{"compound": "NaLi2CuTiSe4", "space_group": "P-42m, No. 111", "system": "-3% equibiaxial strain in (001)", "method": "LDA", "remark": "doubtful", "direction-averaged hole mass mh (harmonic mean) [m_e]": 1.438}
{"compound": "Y2MnNiO6", "space_group": "P-6m2, No. 187", "method": "r²SCAN", "highest spin magnetic moment among all atomic sites [Bohr magnetons]": 3.099, "observed": "Y2MnNiO6 (P21/c): ordered moment 3.12 μB (for Mn, 10 K, neutron powder diffraction)"}
{"compound": "NbSiO4", "space_group": "I4_1md, No. 109", "method": "GGA-PBEsol", "remark": "doubtful: a missing or small moment may come from starting with too little spin, or none", "D(E) averaged from about 0.4 eV below to about 0.4 eV above EF [states/eV per atom]": 0.385}
{"compound": "ordered Si0.5Ge0.5", "space_group": "P-3m1, No. 164", "method": "r²SCAN", "cell volume per atom [Å³ per atom]": 21.4}
{"compound": "Fe2PtNi5", "space_group": "Pmmm", "method": "GGA-PBE", "magnetization M [μB/atom]": 1.21}
{"compound": "Pb3SnO", "space_group": "Pm-3m, No. 221", "system": "lattice fixed to that of Ca3SnO", "method": "GGA-PBEsol", "average nearest-neighbor distance [angstrom]": 2.587, "average distance from the Pb site to its 2 nearest neighbors [angstrom]": 2.389}
{"compound": "Li8SnO6", "space_group": "R-3", "method": "LDA", "theoretical minimum direct band gap [eV]": 4.075}
{"compound": "VWSi4", "space_group": "C2/m, No. 12", "method": "LDA", "cell volume per atom [Å³ per atom]": 12.8}
{"compound": "ThAsTe", "space_group": "P4/nmm, No. 129", "method": "TPSS", "D(E) averaged from about 0.2 eV below to about 0.2 eV above EF [states/eV per atom]": 0.266}
{"compound": "Ac2ZnPb", "space_group": "Fm-3m, No. 225", "method": "GGA-PBEsol", "remark": "without LO-TO splitting", "ω_max(Γ) [cm^-1]": 91}
{"compound": "Ag2CdPb", "space_group": "Fm-3m, No. 225", "method": "PET-OMat-S (machine-learned potential)", "remark": "without LO-TO splitting", "ω_max(Γ) [cm^-1]": 89}
{"compound": "HfZr5N6", "space_group": "P-6m2, No. 187", "method": "optB88-vdW", "D(E) averaged from about 0.4 eV below to about 0.4 eV above EF [states/eV per atom]": 0.276}
{"compound": "Co3Ni4Fe", "space_group": "P2/m, No. 10", "method": "EAM (force field)", "GH [GPa]": 69.22, "VRH-averaged elastic modulus E [GPa]": 183.0, "Poisson's ratio (Hill)": 0.322, "isotropic aggregate VP [km s⁻¹]": 5.482, "aggregate shear-wave velocity VS [km s⁻¹]": 2.810, "Debye temperature derived from elastic moduli [K]": 420.5}
{"compound": "CuAl4", "space_group": "Ccce, No. 68", "system": "lattice fixed to that of PtAl4", "method": "GGA-PBE", "remark": "doubtful: the k-mesh, or the interpolation on it, may be too coarse", "D(E) averaged from about 0.2 eV below to about 0.2 eV above EF [states/eV per atom]": 0.312}
{"compound": "Cs2SnCl3I3", "space_group": "R3m, No. 160", "method": "PW91", "direction-averaged hole mass mh (harmonic mean) [m_e]": 0.880}
{"compound": "KCr3O8", "space_group": "C2/m, No. 12", "system": "under uniaxial strain of +1% in the [001] direction", "method": "GGA-PBEsol", "magnetization M [μB/atom]": 0.25}